Calculated properties

Crystal & Symmetry & Case & Method & Remark & Result & experiment \\
\hline
ordered ZnS0.25Se0.75 & I-42m & - & HSE06 & - & calculated band-gap energy 2.62 eV & - \\
Rb2CdF2Cl2 & I4/mmm & at 4.5 GPa & HSE06 & - & lowest ω_opt(Γ) (< 0 if imaginary) 57.86 1/cm & - \\
PdSe & P42/mmc & at p = 6 GPa & HSE06 & - & volume 20.5 A^3/atom & PdSe (P42/mbc) at ambient pressure: volume = 19.50 Å³/atom (153 K, diffraction) \\
AgAlO2 & P63/mmc & - & r2SCAN+D3(BJ) & - & calculated band-gap energy 1.94 eV & AgAlO2 (β, cristobalite type): band gap = 2.83 eV \\
ordered NbGa0.5Al1.5 & R-3m & - & r2SCAN+SOC & - & volume 15.6 A^3/atom & - \\
GaZr & P4/mmm & at the lattice parameters of ZrAl & LDA & - & mean density of states in a window of roughly ±0.2 eV centred on E_F 0.656 states/eV per atom; ⟨v_F⟩ 5.542 10⁵ m/s & - \\
RuLaBa2O6 & P-1 & under biaxial strain of -0.5% in the (100) plane & HSE06 & not the ground state & maximum first-shell bond length around barium 3.370 angstrom; relative change in the (100) interplanar spacing 0.580 % & - \\
WYN3 & P21/m & - & MS0 & - & E_f -1.02 eV/atom & - \\
ordered CuBr1.5Cl0.5 & Pm & at the lattice parameters of Ag2Br3Cl & rVV10 & - & lowest ω_opt(Γ) (< 0 if imaginary) 36.70 1/cm & - \\
normal spinel Al2MgO4 & - & - & OFR2 & - & volume 9.5 A^3/atom & volume = 9.87 Å³/atom (diffraction) \\
AlCoF6 & R-3 & - & SCAN+rVV10 & - & mean density of states in a window of roughly ±0.2 eV centred on E_F 0.639 states/eV per atom; spin polarisation near the Fermi level -100 %; largest local magnetic moment (spin contribution) 3.260 μ_B & - \\
half-Heusler IrZrAs & - & - & PET-OMAD-S (machine-learned potential) & - & Hill-averaged shear modulus G_H 46.92 GPa; VRH-averaged elastic modulus E 127.6 GPa; stiffness matrix element C11 198.2 GPa; stiffness matrix element C12 128.0 GPa; stiffness matrix element C44 56.98 GPa; Poisson's ratio (Hill) 0.359 & - \\